Calculations on zirconium(IV) iodide (ZrI4) in P-43m, No. 215 with PBE0@PBE yield a calculated minimum direct band gap of 4.652 eV. With PBEsol, we obtain for Cd2SeTe in P-4m2 (-0.8% biaxial strain in the (001) plane) a calculated minimum direct band gap of 0.385 eV. With GW (G0W0 from LDA), we obtain for CaH2O2 in P-3m1 (+1.5% biaxial strain in the (0001) plane, other dimensions held) a calculated minimum direct band gap of 6.820 eV. Calculations on antifluorite dilithium oxide (+3.6% isotropic strain within the (001) plane) with PBE0@PBE yield a calculated minimum direct band gap of 7.018 eV. Calculations on CdSnGe2O4 in I4mm, No. 107 (cell parameters taken from MgSnGe2O4) with HSE06 yield a calculated minimum direct band gap of 1.490 eV. With HSE06, we obtain for a free-standing 2D crystal of SnZrS2Se2 (remark: doubtful: the gap is so narrow that the bands may be crossed or inverted) a calculated minimum direct band gap of 0.872 eV. With HSE06@PBE, we obtain for Ba2PbGeF12 in C2/m, No. 12 (-4.5% uniaxial deformation along [010]) a calculated minimum direct band gap of 5.534 eV. Calculations on In3GaS4 in I-42m, No. 121 with vdW-DF-cx yield a calculated minimum direct band gap of 0.188 eV. With WC, we obtain for a sheet of AuBr a calculated minimum direct band gap of 1.931 eV. With PBE0@PBE, we obtain for ZnPb3O4 in P4mm, No. 99 (cell parameters taken from ZnSn3O4) a calculated minimum direct band gap of 3.617 eV. Calculations on LiYSi2O6 in P4/mmm, No. 123 (P = 4 GPa) with vdW-DF-C09 yield a calculated minimum direct band gap of 5.430 eV. Calculations on rock-salt calcium monoselenide in Fm-3m, No. 225 with GW (G0W0 from PBE) yield a calculated minimum direct band gap of 4.519 eV. In experiments on it, the smallest direct gap is 4.9 eV (NaCl structure, 2 K, at X). With PBE, we obtain for Rb2PdC2 in P-3m1, No. 164 a calculated minimum direct band gap of 1.527 eV. Measurements on it find a smallest direct gap of 2.77 eV (powder, diffuse reflectance). Calculations on CdZnO2 in P3m1, No. 156 with HSE06 yield a calculated minimum direct band gap of 0.866 eV. With PBEsol, we obtain for Zn8S7Te in P3m1, No. 156 (+2.4% uniaxial deformation along [11-20]) (remark: doubtful: the gap is so narrow that the bands may be crossed or inverted) a calculated minimum direct band gap of 0.031 eV. With LDA, we obtain for Ba2HfPbO6 in P4/mmm, No. 123 a calculated minimum direct band gap of 0.842 eV. With PBEsol, we obtain for CaCu2ZrS4 in Pc, No. 7 ((100) in-plane biaxial strain of +3.6%, no out-of-plane cell relaxation) a calculated minimum direct band gap of 0.893 eV. Calculations on SnPtS4 in P-3m1, No. 164 (+2% isotropic strain within the (0001) plane) with PBE+D3(BJ) yield a calculated minimum direct band gap of 1.163 eV. Calculations on BaSr2Ti3O9 in P4/mmm, No. 123 with HSE06 yield a calculated minimum direct band gap of 3.547 eV. With PBEsol, we obtain for GaAl2P2As in P3m1, No. 156 a calculated minimum direct band gap of 1.627 eV. With HSE06, we obtain for ZnSnO3 in R32 a calculated minimum direct band gap of 2.753 eV. Experimentally, ZnSnO3 (R-3) has an optical gap of 3.7 eV (at an unstated temperature, by optical absorption). Calculations on lanthanum scandium oxide (LaScO3) in P3m1, No. 156 (P = 4 GPa) with HSE06 yield a calculated minimum direct band gap of 5.382 eV. Experimentally, LaScO3 (Pnma) at ambient pressure has a band gap of 6.0 eV (onset of optical conductivity). Calculations on cubic BaZrO3 in Pm-3m with HSE06@PBE yield a calculated minimum direct band gap of 5.234 eV. Experiment gives it a smallest direct gap of 5.3 eV (cubic perovskite, Gamma-Gamma). With HSE06, we obtain for CuAu-ordered GaAlN2 in P-4m2 a calculated minimum direct band gap of 4.136 eV.